DFT results

monoclinic benzene (C6H6), at 3 GPa | HSE06+D3 | lattice constant a 5.262 Å | lattice constant b 5.227 Å | lattice constant c 7.314 Å | density 1.368 g/cm³ | mean distance to the nearest neighbour 1.080 Å | shortest distance from C to its first shell of neighbours 1.080 Å
tetragonal FeRu6Zn (space group P4/mmm) | MACE-MPA-0 (machine-learned potential) | bulk modulus 246 GPa
rhombohedral COS (space group R3m), at 3 GPa | r2SCAN+D3(BJ) (remark: without LO-TO splitting) | highest zone-center phonon frequency 2049 cm⁻¹ [lab value: COS (R3m): highest zone-centre phonon 2004 cm⁻¹ (film, 65 K, infrared transmission at normal incidence)]
monoclinic TlGeTe3 (space group P21/m), at 2 GPa | GGA-PBEsol (remark: doubtful: the cells may differ in a second way, such as a distortion that only some of them made, so their differences needn't come from the stated change) | volume 27.9 Å³ per atom
tetragonal TaNb4W5 (space group P4/mmm) | HSE | lowest optical phonon at the zone centre (negative if imaginary) 34.96 cm⁻¹
Mg3HfCo8 (space group P3m1) | GGA-PBEsol | net magnetic moment 0.72 μB per atom
orthorhombic SrPdCoAl5 (space group Imm2) | vdW-DF2 | density of states within about 0.2 eV of the Fermi level 0.471 states/eV per atom
orthorhombic Cd3MgO4 (space group Cmmm) | MACE-MPA-0 (machine-learned potential) | volume 12.7 Å³ per atom
trigonal Ba3SrIr2O9 (space group P-3m1) | GGA-PBEsol | net magnetic moment 0.26 μB per atom
trigonal Hf2SnV2Te10 (space group P-3m1) | rVV10 | volume 30.0 Å³ per atom
rhombohedral InAl3Sb2As2 (space group R3m) | HSE | computed band gap 0.36 eV
MnFe8Ni3 (space group Pmmm), at 5 GPa | r²SCAN | volume 11.4 Å³ per atom
tetragonal Mg2SSe (space group I-42d) | GGA-PBEsol | shear modulus (Hill average) 16.55 GPa | Young's modulus (Hill average) 44.97 GPa | elastic constant C11 65.05 GPa | elastic constant C12 47.03 GPa | elastic constant C13 47.10 GPa
monoclinic Mg2CrTaN4 (space group P2/m) | SevenNet-0 (machine-learned potential) | volume 10.4 Å³ per atom
A15 Nb3Au, +3% biaxial strain in the (111) plane | HSE12 | density of states within about 0.2 eV of the Fermi level 0.825 states/eV per atom
monoclinic Sc6SnGeO4 (space group C2/m) | HSE | computed band gap 0.00 eV
tetragonal Ca5Bi2O2 (space group P4/mmm) | r²SCAN | volume 24.2 Å³ per atom
K2Au2ZrTe4 (space group C2) | r²SCAN | mean electron effective mass 2.92 electron masses
orthorhombic Ag2MgSiS4 (space group Pmn21), on the lattice of Ag2CdSiS4 | HSE | computed band gap 2.76 eV
trigonal Ba5V5O14 (space group P-3m1), +1.5% biaxial strain in the (0001) plane | vdW-DF2 | largest spin moment on one atom 1.799 μB
melilite-type Ba2CuGe2O7 | GGA-PBEsol | largest spin moment on one atom 0.604 μB
Sn5PbSe8 (space group C2/m) | r²SCAN (remark: doubtful: it includes the strain energy of another functional's geometry) | formation energy -0.41 eV per atom
monoclinic K2PbBr4 (space group C2/m) | GGA-PBEsol | computed smallest direct gap 2.882 eV
tetragonal LaY3Ag2 (space group P4/mmm), +2.4% uniaxial strain along [110] | BEEF-vdW | volume 28.4 Å³ per atom
monoclinic La2AgAs2O (space group C2/m), +1.6% uniaxial strain along [001] | HSE | volume 22.5 Å³ per atom
LiLaTi2O6 (space group R3) | vdW-DF-C09 | mean electron effective mass 1.21 electron masses
trigonal Cs2LiCrH6 (space group P-3m1), spins alternating (10-10) planes | GGA-PBEsol | volume 16.3 Å³ per atom
monoclinic AgGaOS (space group P21/c) | HSE | onset of strong absorption (10 per μm) 3.557 eV | reflectance at 589 nm 18.99 % | refractive index at 589 nm 2.538 | extinction coefficient at 589 nm 0.121 | refractive index at 193 nm 2.445 | extinction coefficient at 193 nm 1.352
trigonal MgTiCl6 (space group P-3) | GGA-PBEsol (remark: doubtful) | hole mass (harmonic mean over directions) 2.820 m_e
monoclinic C10H22Cl4Se2Sn (space group C2/c), at 2 GPa | r2SCAN+D3(BJ) | volume 10.0 Å³ per atom [lab value: C10H22Cl4Se2Sn (C2/c) at ambient pressure: volume 11.67 Å³/atom (120 K, diffraction)]
orthorhombic Ti4Ru3Cu (space group Fmmm) | BEEF-vdW (remark: doubtful: it includes the strain energy of another functional's geometry) | formation energy -0.55 eV per atom
gamma-SeO2, -1% biaxial strain in the (001) plane | HSE06+D3(BJ) | computed smallest direct gap 5.403 eV